Computed values

hafnium oxide (space group P4$_{2}$/nmc) (+1.6% uniaxial strain along [100]) was studied in r²SCAN, where its average volume per atom equals 11.2 Å³ per atom. Experiment gives unstrained HfO2 (P21/c) a volume of 11.53 Å³/atom (diffraction).

wurtzite aluminum arsenide was studied in r2SCAN+D3(BJ), where its average volume per atom equals 22.6 Å³ per atom. Measurements on AlAs (F-43m) find a volume of 22.67 Å³/atom (diffraction).

TaTiSi$_{2}$ (space group Pm) (at 7.5 GPa) was studied in GGA-PBE, where its average volume per atom equals 14.6 Å³ per atom.

Within rVV10, MoSi$_{2}$C$_{3}$ (space group P3m1) (+1.5% biaxial strain in the (0001) plane) is found to have an average volume per atom of 11.8 Å³ per atom.

tungsten trioxide (space group P4/nmm) (-1% biaxial strain in the (100) plane) was studied in MACE-MPA-0 (machine-learned potential), where its average volume per atom equals 14.3 Å³ per atom. In experiments on unstrained WO3 (P4/nmm), the volume is 13.83 Å³/atom (diffraction).

Within GGA-PBEsol, SnSi$_{3}$C$_{4}$ (space group P$\bar{4}$3m) (-0.5% biaxial strain in the (111) plane) is found to have an average volume per atom of 11.5 Å³ per atom.

Within LDA, NbMoN2 (space group P63/mmc) is found to have an average volume per atom of 10.0 Å³ per atom.

Ru5Pt (space group P-6m2) was studied in r²SCAN, where its average volume per atom equals 13.8 Å³ per atom.

GeMo$_{3}$C$_{3}$Sn (space group P3m1) was studied in rVV10, where its average volume per atom equals 16.9 Å³ per atom.

SnGe$_{2}$Si$_{2}$ (space group R3m) (at 4 GPa) was studied in GGA-PBEsol, where its average volume per atom equals 22.9 Å³ per atom.

Within LDA, TlSe-type thallium indium diselenide is found to have an average volume per atom of 26.2 Å³ per atom. Experimentally, TlInSe2 (I4/mcm) has a volume of 27.77 Å³/atom (diffraction).

Within r²SCAN, L12 Pd$_{3}$Au is found to have an average volume per atom of 15.6 Å³ per atom.